First-principles data

| formula | symmetry | method | volume [Å³/atom] | experimental value |
|---|---|---|---|---|
| Zn3Ca5 | I4/mcm, no. 140 | r2SCAN | 29 | - |
| Cu2CdGeTeS3 | Cm | r2SCAN | 22 | - |
| L12 La3In | Pm-3m | r2SCAN | 33 | volume 32.88 Å³/atom (diffraction) |
| Au5Pd6As | Immm, no. 71 | r2SCAN | 16 | - |
| Ba7LuW8O32 | I-4 | B3LYP | 17 | - |
| AlGaBa2 | Cmcm, no. 63 | r2SCAN | 31 | - |
| Li2BF5 | C2/c, no. 15 | r2SCAN | 13 | - |
| Sc4CoAs | P4/nbm | r2SCAN | 20 | - |
| AuCuS | Cmcm, no. 63 | r2SCAN | 21 | - |
| Ag2CdGeTe3Se | Cm | r2SCAN+rVV10 | 30 | - |
| PbLiI3 | R-3, no. 148 | r2SCAN+rVV10 | 37 | - |
| normal spinel SnMg2O4 | - | r2SCAN | 11 | - |